How well do first-principles methods describe C2H9GaN2 (Cc)?

Volume. Calculations give 8.93 Å³/atom with r2SCAN+rVV10. Measurements give 9.68 Å³/atom (173 K, diffraction).